Simulation summary

Mn-Co compound MnCo3 (R-3m); PBEsol; lattice constant a: 7.912 Å; lattice constant c: 2.436 Å; density: 8.741 g/cm³; mean distance to the nearest neighbour: 2.424 Å; shortest distance from Co to its first shell of neighbours: 2.424 Å; longest distance from Co to its first shell of neighbours: 2.436 Å
Ru-Pt compound RuPt (P-6m2), at p = 8 GPa; r2SCAN; lattice constant a: 2.735 Å; lattice constant c: 4.359 Å; density: 17.41 g/cm³; mean distance to the nearest neighbour: 2.692 Å; shortest distance from Pt to its first shell of neighbours: 2.692 Å; longest distance from Pt to its first shell of neighbours: 2.735 Å
Pb2CaI6 (lead calcium iodide) (P3m1); PBE+D3(BJ); lattice constant a: 4.508 Å; lattice constant c: 20.98 Å; density: 5.470 g/cm³; mean distance to the nearest neighbour: 3.199 Å; shortest distance from I to its first shell of neighbours: 3.134 Å; longest distance from I to its first shell of neighbours: 3.232 Å
Ta5VN6 (tantalum vanadium nitride) (P-6), ε_[1-100] = +0.5%, uniaxial; r2SCAN; lattice constant a: 5.189 Å; lattice constant c: 5.739 Å; density: 12.94 g/cm³; mean distance to the nearest neighbour: 2.070 Å; shortest distance from N to its first shell of neighbours: 2.032 Å; longest distance from N to its first shell of neighbours: 2.166 Å
Fe-Zn compound FeZn13 (C2/m); PBEsol; lattice constant a: 10.57 Å; lattice constant b: 7.411 Å; lattice constant c: 5.011 Å; density: 7.808 g/cm³; mean distance to the nearest neighbour: 2.527 Å; β of the conventional cell: 101.1 °; vs expt.: a = 10.862, b = 7.608, c = 5.061 Å (X-ray diffraction, on the paper's own axes), density 7.18 g/cm³ (monoclinic)
beta-tin Si; PBEsol; lattice constant a: 4.773 Å; lattice constant c: 2.650 Å; density: 3.089 g/cm³; mean distance to the nearest neighbour: 2.477 Å; shortest distance from Si to another atom: 2.477 Å; vs expt.: Si (diamond type, Fd-3m): density 2.33 g/cm³
HfTiS6 (hafnium titanium sulfide), 2D sheet; PBEsol; lattice constant a: 3.469 Å; lattice constant b: 4.979 Å; mean distance to the nearest neighbour: 2.287 Å; height between the outermost atoms: 5.730 Å
Al2SeS (P-6m2), -2.25% biaxial strain parallel to (0001); PBE+D3(BJ); lattice constant a: 3.555 Å; lattice constant c: 16.20 Å; density: 3.090 g/cm³; mean distance to the nearest neighbour: 2.360 Å; shortest distance from Al to its first shell of neighbours: 2.313 Å; longest distance from Al to its first shell of neighbours: 2.574 Å
GaSnC2 (R-3m), at 7.5 GPa; PBE; lattice constant a: 3.224 Å; lattice constant c: 15.60 Å; density: 7.538 g/cm³; mean distance to the nearest neighbour: 2.251 Å; mean distance from the C site to its 6 nearest neighbours: 2.271 Å
Sc3InN4 (scandium indium nitride) (R-3m), at p = 10 GPa; PBEsol; lattice constant a: 3.161 Å; lattice constant c: 30.62 Å; density: 5.748 g/cm³; mean distance to the nearest neighbour: 2.213 Å; shortest distance from Sc to its first shell of neighbours: 2.194 Å; longest distance from Sc to its first shell of neighbours: 2.223 Å
Mg4Fe2O7 (Cmce); PBE+U; lattice constant a: 11.71 Å; lattice constant b: 5.471 Å; lattice constant c: 8.666 Å
TiSnSrBaO6 (Pmmm), ε_[001] = +1.5%, uniaxial; PBEsol; lattice constant a: 4.015 Å; lattice constant b: 5.649 Å; lattice constant c: 5.776 Å; density: 6.179 g/cm³; mean distance to the nearest neighbour: 2.150 Å; shortest distance from Sr to its first shell of neighbours: 2.822 Å
EuOs12C6 (europium osmium carbide) (R-3m); PBE+U; lattice constant a: 10.03 Å; lattice constant c: 8.406 Å
Al2Ga4SbPAs4 (C2), +2% biaxial strain parallel to (001); PBEsol; lattice constant a: 5.827 Å; lattice constant b: 17.42 Å; lattice constant c: 5.605 Å; density: 4.585 g/cm³; mean distance to the nearest neighbour: 2.462 Å; shortest distance from Ga to its first shell of neighbours: 2.421 Å
GaAlN2 (gallium aluminum nitride) (P3m1); PBE; lattice constant a: 3.173 Å; lattice constant c: 15.41 Å; density: 4.625 g/cm³; mean distance to the nearest neighbour: 1.926 Å
LaRh3B (Pm-3m), at 4 GPa; PBE; lattice constant a: 4.259 Å; density: 9.856 g/cm³; mean distance to the nearest neighbour: 2.306 Å; mean distance from the Rh site to its 2 nearest neighbours: 2.129 Å; vs expt.: LaRh3B (cubic perovskite, Pm-3m) at ambient pressure: a = 4.252 Å (300 K, powder XRD)